Computed values

HSE06@PBE gives Rb2PdC2 (P-3m1) a calculated E_g (direct) of 2.546 eV. As measured, it has a smallest direct gap of 2.77 eV (powder, diffuse reflectance).